Formula & Symmetry & Case & experiment & Theory & Remark & Result \\
\hline
Y2CN2O2 & P63/mmc & neutral C vacancy, 42-atom cell, from the pure elements & - & BLYP & doubtful: it includes the strain energy of another functional's geometry & formation energy 3.03 eV \\
ordered GaP$_{0.25}$As$_{0.5}$Sb$_{0.25}$ & Pm, no. 6 & $\mathrm{V_{Sb}}$ (q = 0), 32-atom cell, from the pure elements & - & optPBE-vdW & doubtful: it includes the strain energy of another functional's geometry & formation energy 1.32 eV \\
Mn$_{5}$ZnGa$_{2}$(100) & I4/mmm, no. 139 & 7.5 Å film & - & DFT-PBEsol & doubtful & work function 4.47 eV \\
Ta$_{5}$V$_{2}$C$_{7}$ & R$\bar{3}$m, no. 166 & $\mathrm{N_{C}}$ (site 3 of 4), 14.3% N & - & hybrid DFT (HSE06) & - & density of states within about 0.4 eV of the Fermi level 0.334 states/eV per atom \\
CsMgTlCl$_{6}$(11$\bar{2}$0) & P312, no. 149 & 9.9 Å film & - & PET-MAD-S 1.6+D3(BJ) (machine-learned potential) & - & surface energy 0.27 J/m² \\
Co2FeAl & Fm-3m & - & CoFe0.5Al0.5 (Pm-3m): ordered moment 2.68 μB (film, 10 nm, for Fe, 300 K, XMCD sum rules) & DFT (LDA) & - & density of states within about 0.4 eV of the Fermi level 0.681 states/eV per atom; spin polarisation near the Fermi level -33.56 %; largest spin moment on one atom 2.622 μB \\
TiPdSi & P$\bar{6}$2m, no. 189 & - & - & mBEEF & - & density of states within about 0.4 eV of the Fermi level 0.566 states/eV per atom \\
Sn$_{2}$GeSe$_{4}$ & C2/m, no. 12 & - & - & DFT-PBEsol & - & volume 25.3 Å³ per atom \\
Cu$_{3}$Sn & P6$_{3}$/mmc, no. 194 & $\mathrm{Ca_{Sn}}$, 1 in 6 & - & DFT-PBEsol & - & density of states within about 0.4 eV of the Fermi level 0.293 states/eV per atom \\
Heusler NbCo$_{2}$Al & - & $\mathrm{Sn_{Nb}}$, 1 in 8 & - & DFT (r2SCAN) & - & substitution energy 1.57 eV \\
ScIn2AlN4 & I-4 & (100) surface, 4.8 Å film & - & MS0 & - & ionization energy 4.29 eV \\
rutile GeO$_{2}$ & - & $\mathrm{Se_{O}}$, 1 in 32 & undoped GeO2 (rutile, P42/mnm): band gap 4.68 eV (10 K, optical absorption) & DFT-PBEsol & - & theoretical widest gap near the Fermi level 0.763 eV; theoretical gap between filled and empty levels 0.763 eV \\
TiCuSb & I4/mmm, no. 139 & $\mathrm{V_{Ti}}$ (q = 0), 30-atom cell & - & DFT (r2SCAN) & - & mean outward shift of the defect site's first shell of neighbours -0.065 Å; largest shift of a host atom 0.204 Å \\
Ti$_{3}$IrCo$_{2}$ & P4/mmm, no. 123 & - & - & MACE-MPA-0 (machine-learned potential) & doubtful: it relaxed to a cell whose proportions differ from the given one's by over 8% & volume 13.8 Å³ per atom \\
Ba$_{2}$AuCu(010) & Amm2, no. 38 & 6.8 Å film & - & AM05 & - & work function 1.69 eV \\
FeCoPt$_{5}$Ni$_{3}$ & Cm, no. 8 & - & - & PBEsol+DMFT & - & largest lasting moment of a d shell in the paramagnet 2.703 μB; largest instantaneous moment of a d shell 2.900 μB \\
TiNb2Ge2 & P4/mbm & (100) surface, 13.5 Å film & - & DFT-PBEsol & - & work function 4.14 eV \\
NbV$_{5}$(10$\bar{1}$0) & P$\bar{3}$m1, no. 164 & 3.7 Å film & - & DFT (r2SCAN) & - & mean distance to the nearest neighbour 2.337 Å; distance between the film's outermost nuclei 2.207 Å; shortest distance between two atoms 2.216 Å \\
FePt$_{2}$Ni$_{6}$ & C2/m, no. 12 & - & - & AM05 & - & magnetic moment 0.78 μB per atom \\
Sc$_{3}$NiZn$_{2}$(010) & Cmmm, no. 65 & 13.7 Å film & - & optB88-vdW & - & surface energy 1.64 J/m² \\
ordered GaTe$_{0.5}$Se$_{0.125}$S$_{0.375}$ & Pm, no. 6 & $\mathrm{H_{i}}$ (q = 0), 32-atom cell & - & HSE06+D3(BJ) & doubtful & theoretical widest gap near the Fermi level 0.904 eV \\
HP2-SiS2 & P21/c & Au substituting for Si (site 3 of 3), 1 in 12 & - & r2SCAN+rVV10 & - & net spin moment of the cell 1 μB; largest spin moment on one atom 0.208 μB \\
1T-ZrTe$_{2}$ & P$\bar{3}$m1, no. 164 & $\mathrm{Ti_{Zr}}$, 1 in 9 & - & r2SCAN+D3(BJ) & - & substitution energy 0.82 eV \\
ordered PtNiGe$_{1.25}$Si$_{0.75}$ & Cm, no. 8 & - & - & DFT (r2SCAN) & - & lattice constant a 10.85 Å; lattice constant b 7.113 Å; lattice constant c 5.991 Å \\
Fe$_{3}$Al$_{2}$Ge & P6$_{3}$/mmc, no. 194 & - & - & DFT (LDA) & - & magnetic moment 0.78 μB per atom \\
La$_{3}$Ni$_{2}$N$_{3}$P$_{2}$ & I4/mmm, no. 139 & - & - & SevenNet-0 (machine-learned potential) & - & volume 15.3 Å³ per atom \\
RuRhPtAl3 & Amm2 & (010) surface, 8.3 Å film & - & DFT-PBEsol & - & surface energy 2.21 J/m² \\
La$_{2}$Au$_{4}$Ga$_{3}$Sb & P$\bar{4}$m2, no. 115 & - & - & vdW-DF2 & - & density of states within about 0.4 eV of the Fermi level 0.516 states/eV per atom \\
AlZrSe & P4/nmm & - & - & DFT (r2SCAN) & - & lattice constant a 4.479 Å; lattice constant c 6.189 Å; density 5.274 g/cm³; mean distance to the nearest neighbour 2.603 Å; mean distance from Se to its 9 nearest neighbours 2.969 Å \\
YLuO$_{3}$ & R3c, no. 161 & - & - & HSEsol & - & theoretical band gap 5.90 eV \\
Cd$_{5}$HgO$_{6}$ & C2/m, no. 12 & - & - & vdW-DF-C09 & doubtful: the average over energy may be far from the value at the Fermi level itself, and can even change the other way & density of states within about 0.4 eV of the Fermi level 0.306 states/eV per atom \\
CsRbPtC$_{2}$ & P3m1, no. 156 & - & - & MACE-MPA-0 (machine-learned potential) & - & bulk modulus 37 GPa \\